First-principles data

Compound; Symmetry; System; lab value; Method; Volume per atom [Å³/atom]
Sr2Pt4P3; I-4m2; -; -; r²SCAN; 18.9
W7TeO24; P1; -; -; r²SCAN; 13.0
Ag2Te3Zr; C2/m, #12; -; -; r²SCAN; 28.6
Na2Ni7O14; P-1; -; -; r2SCAN+U; 11.6
SrGaO(BO3); Pnma; -; SrGaO(BO3) (Pccn): volume 14.18 Å³/atom (diffraction); HSE06; 11.6
pyrochlore Bi2Ir2O7; -; -; -; PBEsol; 12.4
GeSi7; I2_13, #199; -; -; r²SCAN; 20.4
Al11Ti5; I-4m2, #119; -; -; r²SCAN; 15.7
hexagonal GaInO3; -; -; volume 11.42 Å³/atom (diffraction); r²SCAN; 11.5
Sc5Ru19P12; P-62m; -; -; r²SCAN; 14.3
AgHC2O2; P2_1/c, #14; -; volume 11.26 Å³/atom (293 K, diffraction); r2SCAN+rVV10; 10.7
AlFe8Sc3; P3m1, #156; -; -; r²SCAN; 14.2
CuPd3; R-3m, #166; -; -; r²SCAN; 14.2
S2Se3Y4; C2/m, #12; -; -; r²SCAN; 25.6
HgLa3; Pm-3m, #221; -; -; r²SCAN; 31.6
In2Te6Zn3; C2, #5; -; -; r2SCAN+rVV10; 31.5
Sr3TiO5; I4/mcm; -; -; r2SCANh; 15.1
Rb2Te3Zr; P2_1/c, #14; -; -; r²SCAN; 39.8
Nd3Au3Bi4; I-43d; -; -; HSE06+D3; 25.3
Al2HgS2; R-3m, #166; -; -; vdW-DF3-opt2; 24.2
AlAs16Sn8Zn7; I-4, #82; -; -; HSEsol; 25.0
Al2BiS4; P4/nnc, #126; -; -; r2SCAN+rVV10; 23.9
Nb2S; C2/m, #12; -; -; r²SCAN; 17.7
BaBi2Ga; Cmcm, #63; -; -; r²SCAN; 34.9
Sr23PdSn4O32; P2/m; no spin; -; r2SCANh; 17.1
Ca3Co2O6; R-3c; -; -; r²SCAN; 11.1
Al8CuO28Si7; P1, #1; -; -; r²SCAN; 10.7
Au2Ba4O8Sr; I4/mmm, #139; -; -; r²SCAN; 17.1
AlCuHg2Se4; Pmn2_1, #31; -; -; HSE06+D3; 24.3
MnP-type PdGe; Pnma; -; volume 15.75 Å³/atom (diffraction); LDA; 15.4
AgGaS3Zn; Cm, #8; -; -; r²SCAN; 20.9
BIrNa; Fmmm, #69; -; -; r²SCAN; 14.7